Simulation summary

Calculations on BiInF6 (space group R-3) with r2SCAN yield a calculated E_g^dir of 5.18 eV and a calculated band gap in the presence of spin-orbit coupling of 4.36 eV. With HSE06, we obtain for monoclinic CoGa2TeO6 (space group C2/c, monoclinic) a calculated E_g^dir of 4.13 eV and a calculated band gap in the presence of spin-orbit coupling of 4.01 eV. Calculations on monoclinic silver dimolybdate (space group C2/m, monoclinic) with HSE06 yield a calculated E_g^dir of 3.30 eV and a calculated band gap in the presence of spin-orbit coupling of 3.22 eV. In the lab, Ag2Mo2O7 (P-1) shows a smallest direct gap of 2.71 eV (diffuse reflectance) and a band gap of 2.63 eV (diffuse reflectance). Calculations on orthorhombic K3Gd(BO3)2 (space group Pnnm, orthorhombic) with HSE06 yield a calculated E_g^dir of 4.81 eV. Calculations on hexagonal KVBr3 (space group P6_3/mmc, hexagonal) with HSE06 yield a calculated E_g^dir of 4.07 eV. Calculations on triclinic C38H8F20Mo2N2O8 (space group P-1, triclinic) with HSE06 yield a calculated E_g^dir of 1.94 eV and a calculated band gap in the presence of spin-orbit coupling of 1.93 eV. With HSE06, we obtain for BaSrHf2O6 (space group I-42m) a calculated E_g^dir of 5.50 eV, a calculated band gap in the presence of spin-orbit coupling of 5.43 eV and a calculated lowest direct bandgap including spin-orbit interaction of 5.43 eV. Calculations on triclinic LaB2O4Cl (space group P-1, triclinic) with HSE06 yield a calculated E_g^dir of 6.66 eV and a calculated band gap in the presence of spin-orbit coupling of 6.61 eV. With HSE06, we obtain for majindeite (Mg2Mo3O8) a calculated E_g^dir of 2.98 eV and a calculated band gap in the presence of spin-orbit coupling of 2.97 eV. With HSE06, we obtain for monoclinic PaHfSe4 (space group C2/m, monoclinic) a calculated E_g^dir of 1.52 eV. With HSE06, we obtain for Li3NbO4 (space group I4/mmm) a calculated E_g^dir of 2.69 eV and a calculated band gap in the presence of spin-orbit coupling of 2.61 eV. Calculations on KHSO5·H2O (space group C2/c) with HSE06 yield a calculated E_g^dir of 7.16 eV and a calculated band gap in the presence of spin-orbit coupling of 7.14 eV. With r2SCAN+rVV10, we obtain for triclinic RbMg2PuCl8 (space group P-1, triclinic) a calculated E_g^dir of 0.99 eV and a calculated band gap in the presence of spin-orbit coupling of 0.87 eV. Calculations on Na2Pb3PuS6 (space group C2/m) with r2SCAN+rVV10 yield a calculated E_g^dir of 0.66 eV and a calculated band gap in the presence of spin-orbit coupling of 0.46 eV. With HSE06, we obtain for monoclinic SrZrSi2O7 (space group P2_1/c, monoclinic) a calculated E_g^dir of 6.74 eV and a calculated band gap in the presence of spin-orbit coupling of 6.72 eV. With HSE06, we obtain for tetragonal Ra3Hf2O7 (space group I4/mmm, tetragonal) a calculated E_g^dir of 5.24 eV, a calculated band gap in the presence of spin-orbit coupling of 5.05 eV and a calculated lowest direct bandgap including spin-orbit interaction of 5.05 eV.